GdTiO3 in P6_3/mmc / DFT (PBEsol) / net magnetization 1.36 μ_B/atom [lab value: GdTiO3 (Pnma): saturation moment per atom = 1.16 μB (at high field, magnetization)]
Cd2WVN4 in P-6m2 / DFT-LDA / net magnetization 0.04 μ_B/atom
MgCo2F6 in P-31m / vdW-DF-cx / net magnetization 0.67 μ_B/atom
Mn2Ru5RhGa4 in Cm, +1% biaxial strain in the (010) plane / HSE06 hybrid DFT (remark: not the ground state) / net magnetization 0.50 μ_B/atom
FeMnCo2Pt8 in P-31m / HISS / net magnetization 1.25 μ_B/atom
MoFeIrGe in F-43m / DFT (PBEsol) (remark: not the ground state) / net magnetization 0.54 μ_B/atom
Co2Ir2NiAg in Amm2, spins parallel / DFT (PBEsol) (remark: doubtful) / net magnetization 0.67 μ_B/atom
UAsTe in P4/nmm, +4.5% biaxial strain in the (001) plane, other dimensions held / HISS / net magnetization 0.68 μ_B/atom [lab value: unstrained UAsTe (I4/mmm): saturation moment per atom = 0.43 μB (magnetization)]
TiVPtS6 in Cm / MS-B86bl / net magnetization 0.11 μ_B/atom
H4NiO2F2 in C2/m / HSE06 hybrid DFT / net magnetization 0.22 μ_B/atom
FePt3 in I4/mmm / DFT (PBEsol) / net magnetization 0.94 μ_B/atom [lab value: FePt3 (disordered, Fm-3m): saturation moment per atom = 1 μB (disordered by plastic deformation, 24.9 at.% Fe)]
Li5RuO4 in C2/m / DFT-LDA / net magnetization 0.29 μ_B/atom
Ir2CoPdSi2 in P3m1, -3% biaxial strain in the (0001) plane / SOGGA / net magnetization 0.12 μ_B/atom
C14H8Fe2N6O4S4 in P-1, at 6 GPa / DD-RSH-CAM / net magnetization 0.05 μ_B/atom
copper(II) hexafluorosilicate in P-31c / r2SCANh / net magnetization 0.12 μ_B/atom
Ru6CoNi3 in P4mm, -3.6% biaxial strain in the (001) plane / SOGGA / net magnetization 0.09 μ_B/atom